Simulation summary

| crystal | space group | system | method | remark | result | observed |
|---|---|---|---|---|---|---|
| orthorhombic NaGaSe2 | Fdd2 | - | r2SCAN+rVV10 | - | volume 24.9 A^3/atom | - |
| hexagonal KBC7 | P6/mmm | - | r²SCAN | - | bulk elastic modulus 101 GPa | - |
| tetragonal Sr19O18(O2) | P4/nnc | - | r²SCAN | - | theoretical density 4.88 g/cm^3; ΔE vs. competing phases 103 meV per atom; E_coh per atom 5.14 eV/atom | - |
| tetragonal ZnAl2GeAs4 | I-42m | - | r²SCAN | - | volume 22.7 A^3/atom | - |
| monoclinic Mg2PtTi2O8 | C2/m | - | HSE06 | - | volume 11.2 A^3/atom | - |
| Pt3CuSn4 | P-3m1 | (10-13) surface | r²SCAN | - | surface energy γ 1.11 J/m^2 | - |
| cubic Ni2MnGa | Fm-3m | - | r²SCAN | - | largest atomic magnetic moment 3.65 Bohr magnetons; magnetic polarization J 1.15 T; absolute spin polarisation at the Fermi level 57 %; E(lowest non-FM order) − E(FM) 40 meV per magnetic atom | ordered moment 3.86 μB (L2_1, for Mn), saturation magnetisation 0.603 T (Heusler, 290 K) |
| WO3 | P-3m1 | - | HSE06 | - | calculated minimum direct band gap 3.66 eV | WO3 (P21/c): smallest direct gap 3.5 eV (direct optical gap, photoelectrochemical) |
| GeOsSe | Pmn21 | - | r2SCAN+rVV10 | - | bulk elastic modulus 159 GPa | - |
| Cs6K3Al3H4F14 | Immm | - | r²SCAN | - | formation energy from the elements -2.76 eV/atom | - |
| trigonal V13S25 | P-3 | - | r²SCAN | - | formation energy from the elements -1.05 eV/atom | - |
| triclinic GaVO3 | P-1 | ion: H, by: interstitial, directions: 1 | r2SCAN+U (on a learned potential's structures, which DFT didn't relax again where its forces were small, with any size correction from that potential's own relaxations) | - | lowest energy barrier for long-range migration of interstitial H 0.34 eV | - |
| Mg6GeSe8 | Fm-3m | interstitial Ag | r2SCAN+rVV10 | - | volume change on inserting one Ag atom 4.2 Å³; change in total magnetic moment of the cell on adding one Ag atom 0.00 Bohr magnetons | - |
| SrAl2O4 | P21 | - | r2SCAN+rVV10 | - | rigidity modulus 49 GPa; Young's modulus 124 GPa | - |
| orthorhombic La5Nd3O12 | I212121 | - | HSE06 | 4f levels left out | calculated minimum direct band gap 5.00 eV | - |
| orthorhombic Y4GeTe3 | Cmmm | - | r²SCAN | - | theoretical density 5.89 g/cm^3; ΔE vs. competing phases 4 meV per atom; E_coh per atom 4.92 eV/atom; DOS at the Fermi level 0.38 per eV per atom | - |
| tetragonal Nb5Au2 | I4/mmm | - | r²SCAN | - | total magnetic moment per atom 0.00 μB per atom | - |
| monoclinic Li4BaSrCaSi2N6 | C2 | - | r²SCAN | - | formation energy from the elements -1.07 eV/atom | - |
| triclinic Sr16Co7AuMo8O48 | P-1 | - | r2SCAN+U | - | theoretical density 5.86 g/cm^3; ΔE vs. competing phases 33 meV per atom | - |
| rhombohedral MnZr(BO3)2 | R-3 | - | r2SCAN+U | - | bulk elastic modulus 146 GPa | - |
| cubic Ni7Pt | Fm-3m | - | r²SCAN | - | volume 11.3 A^3/atom | - |
| Cr3Si-type Ti3Pt | - | - | r²SCAN | - | volume 15.9 A^3/atom | volume 15.91 Å³/atom (diffraction) |
| cubic Li2ZnNi3O8 | P213 | - | HSE06 | - | calculated minimum direct band gap 2.79 eV | - |
| hexagonal PrPt5 | P6/mmm | C at an interstitial site (C_i) | r²SCAN | 4f moments left out | Eb of one added C atom -2.24 eV; volume change on inserting one C atom 16.8 Å³; change in total magnetic moment of the cell on adding one C atom 0.00 Bohr magnetons | - |
| MgCu2-type LaAl2 | - | - | r²SCAN | - | root mean square Fermi velocity 4.54 10⁵ m/s; intraband plasma frequency for a-axis polarisation 3.83 eV; ħω_p,b 3.83 eV; plasma frequency ωp along c 3.83 eV | - |
| Ac3MnSi5 | P-62m | - | r²SCAN | - | total magnetic moment per atom 0.31 μB per atom | - |
| NbO2F | P3121 | - | r2SCAN+rVV10 | - | formation energy from the elements -3.11 eV/atom | - |
| hexagonal HgMoSe2 | P-6m2 | - | r2SCAN+rVV10 | - | rigidity modulus 20 GPa; Young's modulus 51 GPa | - |
| rhombohedral Cr3Ge2O7Cl3 | R3m | - | r2SCAN+U+rVV10 | - | volume 15.0 A^3/atom | - |
| monoclinic Sr3As2S6 | P21/c | - | optB86b-vdW | - | theoretical density 3.69 g/cm^3; ΔE vs. competing phases 25 meV per atom | - |
| rhombohedral Rh2Bi3I2 | R-3m | - | r2SCAN+D4 | - | formation energy from the elements -0.07 eV/atom | - |
| orthorhombic Y3RhSn2 | Pnma | - | r²SCAN | - | calculated energy gap 0.00 eV | - |